First-principles data

According to GW (G0W0@PBE), cubic CaSnO3 (1.5 GPa) has a theoretical band gap of 3.59 eV. Measurements on CaSnO3 (Pnma) at ambient pressure find a band gap of 4.4 eV (powder, diffuse reflectance). At the PBE level, TiMo2Si2C5 (R3m) shows a theoretical band gap of 0.00 eV. At the HSE03 level, a nanosheet of Bi2GaSbTe6 shows a theoretical band gap of 0.64 eV. According to PBE, LaAl2P (P6222) has a theoretical band gap of 0.00 eV. According to PBE, CdZnS2 (Ima2) (-4.5% biaxial strain parallel to (100), zero out-of-plane strain) has a theoretical band gap of 1.54 eV. At the HSE06@PBE level, stishovite (SiO2) (P42/mnm) (ε = -3.6% along [110], all other strain components zero) shows a theoretical band gap of 7.98 eV. In the lab, unstrained SiO2 (P42/mnm) shows an optical gap of 8.75 eV (single crystal, 290 K, optical absorption threshold). According to r2SCAN, wurtzite AlSb (P63mc) has a theoretical band gap of 1.33 eV. Experiment gives AlSb (F-43m) a band gap of 1.6 eV (300 K). At the PBEsol level, monoclinic ZrO2 (P21/c) shows a theoretical band gap of 3.57 eV. In experiments on ZrO2 (P21/c), the band gap is 5.5 eV. According to HSE06, ScAlN2 (P3m1) (ε = +3.6% along [11-20], all other strain components zero) has a theoretical band gap of 4.15 eV. According to PBE0, LaLuO3 (P3m1) has a theoretical band gap of 6.47 eV. When LaLuO3 (Pnma) is measured, the optical gap is 5.6 eV (at an unstated temperature, on a single crystal). According to B3LYP, half-Heusler TiCoSb (F-43m) (at 2 GPa) has a theoretical band gap of 1.98 eV. According to GW (G0W0@PBE), Si2GeO6 (C2) has a theoretical band gap of 7.64 eV. At the PBEsol+U level, Pb2ZrTiO6 (Pmm2) (space group Pmm2 prior to optimization) shows a theoretical band gap of 2.33 eV. At the HSE06 level, scacchite (MnCl2) (R-3m) (remark: not the ground state) shows a theoretical band gap of 4.57 eV. At the PBEsol level, Sc2GaAl3N6 (Cm) (uniaxial [100] strain of -1%) shows a theoretical band gap of 1.44 eV. At the PBE0 level, chalcopyrite AgGaSe2 (I-42d) shows a theoretical band gap of 1.71 eV. When AgGaSe2 (I-42d) is measured, the band gap is 1.8 eV (powder, optical band gap). At the HSEsol level, ScGeBi3Se7 (P3m1) shows a theoretical band gap of 1.06 eV. At the AM05 level, CrPtAs (P-62m) (fixed CrNiAs cell) shows a theoretical band gap of 0.00 eV. According to PBE, WGeSiO6 (P2) (+2% biaxial strain parallel to (001), zero out-of-plane strain) has a theoretical band gap of 0.62 eV. At the PW91 level, Sn3GeO8 (Immm) shows a theoretical band gap of 0.62 eV. According to r2SCANh, Mn4Se3Te (Pmm2) has a theoretical band gap of 1.68 eV. According to HSE06@PBE, a nanosheet of GeBi2Te4 (uniaxially strained in-plane by -1%, normal to a shortest lattice vector) has a theoretical band gap of 0.74 eV. According to WC, a nanosheet of MoReSe4 (uniaxial ε = +1.5% along the shortest lattice translation) has a theoretical band gap of 0.00 eV. According to LDA, ZrGeO4 (P-4m2) (12 GPa) has a theoretical band gap of 1.11 eV. At the HSE06@PBE level, CdS (P63/mmc) (+3% biaxial strain parallel to (11-20), zero out-of-plane strain) shows a theoretical band gap of 1.00 eV. As measured, unstrained CdS (wurtzite, P63mc) has a band gap of 2.41 eV (direct). According to PBE, In5GaN6 (Pmm2) (+4.5% biaxial strain parallel to (001), zero out-of-plane strain) has a theoretical band gap of 0.00 eV. According to HSEsol, YAlN2 (P4/mmm) has a theoretical band gap of 1.56 eV. According to PBE+D3(BJ), SnTe2 (Fd-3m) (under biaxial strain of -1.5% in the (001) plane) has a theoretical band gap of 0.00 eV. According to PBE, wurtzite AlP (P63mc) has a theoretical band gap of 1.96 eV. In experiments on AlP (F-43m), the band gap is 2.45 eV (300 K, indirect). At the HSE06 level, HfZrGe2O8 (I-4m2) shows a theoretical band gap of 6.23 eV. At the PBE level, PbGa2O4 (Ama2) shows a theoretical band gap of 3.52 eV. At the HSEsol level, TiHf2O6 (C222) (strained +2.4% in shear between [100] and [010]) shows a theoretical band gap of 5.98 eV.